## In2Ni4Ir2BC (I4/mmm, #139)
optB86b-vdW results
near-Fermi-level density of states (DOS, window half-width ≈ 0.2 eV): 0.553 states/eV per atom

## NiV5 (Cmmm, #65)
r2SCAN results
near-Fermi-level density of states (DOS, window half-width ≈ 0.2 eV): 1.179 states/eV per atom

## RuCaN (P4_2/mmc, #131)
HSE06 results
near-Fermi-level density of states (DOS, window half-width ≈ 0.2 eV): 0.416 states/eV per atom
VRH shear modulus G: 70.24 GPa
aggregate Young's modulus Y (VRH): 178.9 GPa
c11: 411.4 GPa
c12: 83.41 GPa
c13: 60.23 GPa

## InCu5 (C2/m, #12)
PBEsol results
near-Fermi-level density of states (DOS, window half-width ≈ 0.2 eV): 0.314 states/eV per atom

## AgInGa2 (Pmm2)
v2-sregTM results
remark: doubtful
near-Fermi-level density of states (DOS, window half-width ≈ 0.2 eV): 0.414 states/eV per atom
average v_F: 9.034 10⁵ m/s

## L12 Pt3Cr (Pm-3m, #221)
r²SCAN+SOC results
near-Fermi-level density of states (DOS, window half-width ≈ 0.2 eV): 1.204 states/eV per atom
largest local magnetic moment (spin contribution): 3.205 μ_B
largest magnitude of the atomic orbital moment μ_L: 0.151 μ_B
measured: ordered moment = 2.88 μB (for Cr, polarized neutron diffraction)

## CuYP (P-62m, #189)
optB88-vdW results
near-Fermi-level density of states (DOS, window half-width ≈ 0.2 eV): 0.852 states/eV per atom

## ZnPdRuY2 (Imm2, #44)
optB88-vdW results
near-Fermi-level density of states (DOS, window half-width ≈ 0.2 eV): 0.552 states/eV per atom